First-principles data

CaCu4P2 in R-3m, No. 166 (+1% biaxial strain in the (0001) plane, other dimensions held) was studied in PET-OMAD-S (machine-learned potential) (remark: without LO-TO splitting), where its highest Γ-point phonon frequency equals 296 cm⁻¹.
Within HSE06, WRh4 in I4/mmm (remark: without LO-TO splitting) is found to have a highest Γ-point phonon frequency of 254 cm⁻¹.
In the lab, Ga2O3 (C2/m) shows a highest zone-centre phonon of 767 cm⁻¹ (at room temperature, by Raman scattering, on a single crystal). Within PBEsol, β-gallium oxide in C2/m, No. 12 (at 15 GPa) (remark: without LO-TO splitting) is found to have a highest Γ-point phonon frequency of 793 cm⁻¹.
Within MACE-MPA-0 (machine-learned potential), K3ClBr2 in P-3m1, No. 164 (remark: without LO-TO splitting) is found to have a highest Γ-point phonon frequency of 168 cm⁻¹.
ordered In0.75Ga0.25Se in R3m, No. 160 (+1.6% uniaxial strain along [11-20]) was studied in rVV10 (remark: without LO-TO splitting), where its highest Γ-point phonon frequency equals 239 cm⁻¹.
RbSbO2 in C2/c, No. 15 was studied in PBEsol (remark: without LO-TO splitting), where its highest Γ-point phonon frequency equals 604 cm⁻¹.
Within r²SCAN, Cs2HOCl in P21/m (remark: without LO-TO splitting) is found to have a highest Γ-point phonon frequency of 3764 cm⁻¹.
As measured, unstrained Ge (4-layer polytype, P63/mmc) has a highest zone-centre phonon of 299 cm⁻¹ (powder, Raman). Within PBEsol, hexagonal-diamond germanium (+1% uniaxial strain along [1-100]) (remark: without LO-TO splitting) is found to have a highest Γ-point phonon frequency of 286 cm⁻¹.